Simulation summary

CMgN₂ (R3̄m) by PET-OMAD-S (machine-learned potential) -> volume 10.8 Å3/atom
H₃O₉P₃Sc₂ (P6₃/m), (0001) in-plane biaxial strain of +1.5%, no out-of-plane cell relaxation by GGA-PBE -> nearest-neighbor distance averaged over all atoms 1.552 Å, shortest bond length from Sc to its first coordination sphere 2.027 Å, longest center-to-vertex distance in the Sc coordination polyhedron 2.228 Å
zincite (OZn), +1.5% axial strain along [112̄0] at fixed cross-section by PET-OMat-S+D3(BJ) (machine-learned potential) (remark: without LO-TO splitting) -> highest phonon wavenumber at q = 0 (without LO–TO splitting) 518 1/cm [experimental value: OZn (P63mc): highest zone-centre phonon = 552 cm⁻¹ (the silent B1 mode, at 10 K, by inelastic neutron scattering, on a single crystal)]
ordered Cd₀.₅Zn₀.₅Te (P4̄m2), (110) plane strained biaxially by -1.2% by GGA-PBEsol -> strain perpendicular to the (110) plane 1.485 %
B2NP (P3m1), at 1.5 GPa by PBE+D3(BJ) -> electronic density of states near the Fermi level (within about 0.4 eV) 0.216 states/eV per atom
RuFeGa2 (P4/mmm), at 6 GPa by LDA -> computed energy band gap 0.00 eV
wurtzite GaN, (101̄0) in-plane biaxial strain of +2.4%, no out-of-plane cell relaxation by PET-OMAD-S+D3(BJ) (machine-learned potential) (remark: without LO-TO splitting) -> highest phonon wavenumber at q = 0 (without LO–TO splitting) 639 1/cm [experimental value: unstrained GaN (P63mc): highest zone-centre phonon = 692 cm⁻¹ (300 K, inelastic x-ray scattering)]
Ge₃PtSe₃Te (P4/mmm), +2% uniaxial strain parallel to [110] by LDA (remark: doubtful) -> electronic density of states near the Fermi level (within about 0.2 eV) 0.257 states/eV per atom